* NbIrRhPt (Pmmm): MACE-MPA-0 (machine-learned potential) K_0 309 GPa
* monoclinic Co-Ni-Pd compound CoNi3Pd2 (P2/m): PBEsol longitudinal acoustic velocity (polycrystalline average) 5.598 km/s, polycrystalline shear wave velocity 2.801 km/s, Θ_D (elastic) 409.4 K
* orthorhombic Au2RbPS4 (I222): r2SCAN E_f -0.56 eV/atom
* tetragonal Ti-Co compound Ti2Co (I4/mcm): r2SCAN E_f -0.20 eV/atom
* trigonal Sc-Ru-Sn compound Sc2Ru3Sn (P-3m1): PBEsol N(E) within ~0.2 eV of E_F 0.760 states/eV per atom, G_VRH 78.96 GPa, modulus of elasticity (Hill average) 206.3 GPa, elastic tensor component C11 276.7 GPa, elastic tensor component C12 126.6 GPa, elastic tensor component C13 122.5 GPa
* cubic sodium calcium cadmium phosphide (NaCaCdP) (F-43m): PET-OMAD-S (machine-learned potential) K_0 38 GPa
* Ba2ScNaO4 (P4/mmm): LDA (remark: doubtful) low-frequency dielectric constant 30.1
* cubic strontium dichloride, uniaxially strained by -1.6% along [110]: GW (G0W0 from r2SCAN) computed bandgap energy 7.87 eV; vs expt.: unstrained SrCl2 (Fm-3m): band gap 7.5 eV (Cl K and L2)